Calculated properties

compound & symmetry & theory & volume per atom [A^3/atom] & measured \\
\hline
cubic GdRhTe & F-43m & r²SCAN+rVV10 & 23 & - \\
monoclinic Hf2TiC2 & C2/m & r²SCAN+rVV10 & 14 & - \\
Ta2CoSi2 & C2/m & DFT (r2SCAN) & 14 & - \\
monoclinic FePO4 & - & r²SCAN+U & 14 & volume 13.69 Å³/atom (295 K, diffraction) \\